Computed values

TiSSe, ultrathin sheet
functional: DFT-PBE
average DOS within approximately ±0.2 eV of the Fermi level: 0.259 states/eV per atom

ZrSnP2Cl2, ultrathin sheet, at the lattice parameters of ZrTiP2Cl2
functional: DFT-r2SCAN
average DOS within approximately ±0.2 eV of the Fermi level: 0.264 states/eV per atom

InN (Fm-3m), on the lattice of YN
functional: DFT (LDA)
remark: doubtful
average DOS within approximately ±0.2 eV of the Fermi level: 0.134 states/eV per atom

Ir2Si (P63/mmc), at 20 GPa
functional: WC
average DOS within approximately ±0.2 eV of the Fermi level: 0.449 states/eV per atom

LiGaGe (P63mc), under biaxial strain of -1% in the (0001) plane
functional: DFT-PBE
remark: doubtful
average DOS within approximately ±0.2 eV of the Fermi level: 0.068 states/eV per atom

K2TaBiO6 (P4/mmm), under 4 GPa pressure
functional: WC
remark: doubtful
average DOS within approximately ±0.2 eV of the Fermi level: 0.195 states/eV per atom

ordered Zr1.5Ti1.5Hg (R32), under biaxial strain of +1% in the (10-10) plane
functional: DFT (LDA)
average DOS within approximately ±0.2 eV of the Fermi level: 0.732 states/eV per atom
strain-induced change in total energy: 2.396 meV atom⁻¹
direction-averaged in-plane stress σip (positive for tension): 2.167 GPa

NbRu2Pt (Fm-3m)
functional: DFT (LDA)
average DOS within approximately ±0.2 eV of the Fermi level: 1.291 states/eV per atom
average Fermi velocity: 3.340 10⁵ m/s

TaSe2 (P63/mmc), at 1 GPa
functional: PBE+D3(BJ)
average DOS within approximately ±0.2 eV of the Fermi level: 0.818 states/eV per atom
directionally averaged bare plasma frequency: 2.990 eV
free-carrier plasma energy in the ab plane: 3.380 eV
ħω_p,c: 1.993 eV
directionally averaged resistivity–mean free path product: 16.31 10⁻¹⁶ Ω m²
in-plane ρλ product: 12.25 10⁻¹⁶ Ω m²
measured: TaSe2 (P63/mmc) at ambient pressure: plasma energy = 0.746 eV (single crystal, along c, polarised reflectivity)

Ag2In (R-3m)
functional: DFT-PBEsol
average DOS within approximately ±0.2 eV of the Fermi level: 0.310 states/eV per atom
average Fermi velocity: 11.52 10⁵ m/s
directionally averaged bare plasma frequency: 8.619 eV
free-carrier plasma energy in the ab plane: 8.789 eV
ħω_p,c: 8.268 eV
directionally averaged resistivity–mean free path product: 8.657 10⁻¹⁶ Ω m²

MnRu2Si (Fm-3m), at the lattice parameters of MnFe2Si
functional: DFT-PBEsol
average DOS within approximately ±0.2 eV of the Fermi level: 0.517 states/eV per atom
average Fermi velocity: 3.633 10⁵ m/s
spin polarization ratio near the Fermi energy: 75.79 %
maximum site-projected spin moment: 2.495 Bohr magnetons

Ga2NP (P-6m2)
functional: DFT-r2SCAN
remark: doubtful
average DOS within approximately ±0.2 eV of the Fermi level: 0.035 states/eV per atom